First-principles data

## ZnRuTi₂ (space group P4/mmm, #123)
rMS-RPBEl results
volume: 15 Å³ per atom

## FeInF₆ (space group P1̄, #2)
HSE06 results
volume: 15 Å³ per atom

## RuYSi (space group P4/nmm, #129)
r2SCAN results
volume: 19 Å³ per atom

## CdSi (space group Cmcm)
r2SCAN results
volume: 22 Å³ per atom

## CoMn₂CrTa₂ (space group C2/m, #12)
r2SCAN results
volume: 13 Å³ per atom

## SnCaSe₂ (space group P4/mmm, #123)
BEEF-vdW results
volume: 28 Å³ per atom

## Al₂Pt₂NiCa (space group Cmmm, #65)
GAM results
volume: 17 Å³ per atom

## CuMnAs (space group P4/nmm), -3% biaxial strain in the (001) plane
r2SCAN results
remark: not the ground state; doubtful: it relaxed to a cell whose proportions differ from the given one's by over 8%
volume: 15 Å³ per atom

## V₃NbIr₄ (space group I4/mmm, #139)
r²SCAN+rVV10 results
volume: 14 Å³ per atom

## TiV2Ru (space group F-43m)
HISS results
volume: 13 Å³ per atom

## metacinnabar (HgS)
LDA results
volume: 25 Å³ per atom
measured: volume 25.05 Å³/atom (diffraction)

## Ni₂Zr₂Y (space group I4/mmm, #139)
N12 results
volume: 20 Å³ per atom

## EuMnSbF (space group Pmmn), at 4.5 GPa
r2SCAN results
volume: 20 Å³ per atom
measured: EuMnSbF (P4/nmm) at ambient pressure: volume 21.93 Å³/atom (293 K, diffraction)

## GaZnNb₄C₂ (space group P6̄m2, #187)
r2SCAN results
volume: 15 Å³ per atom

## ScGe (space group Cmcm, #63)
r²SCAN-L results
volume: 19 Å³ per atom

## Cd4S3Te (space group Amm2)
r2SCAN results
volume: 28 Å³ per atom

## AgCuLa₂ (space group R3m, #160)
PBEsol results
volume: 28 Å³ per atom

## B₄NPAs₂ (space group Pm, #6)
HSE06 results
volume: 11 Å³ per atom

## ordered AlP₀.₇₅As₀.₂₅ (space group Amm2, #38), -4.5% biaxial strain parallel to (010)
PBEsol results
volume: 20 Å³ per atom

## GaSrSb (space group P3m1, #156)
PBEsol results
volume: 29 Å³ per atom

## AgNiHf₂ (space group Fm3̄m, #225)
PET-OMat-S (machine-learned potential) results
volume: 18 Å³ per atom

## Pb₈S₃Se₄Te (space group R3m, #160)
PBEsol results
volume: 28 Å³ per atom

## In₂AgLiS₄ (space group I4̄, #82)
r2SCAN results
volume: 24 Å³ per atom

## Mo2Ni4Al3Ga3 (space group I4/mmm)
r2SCAN results
volume: 13 Å³ per atom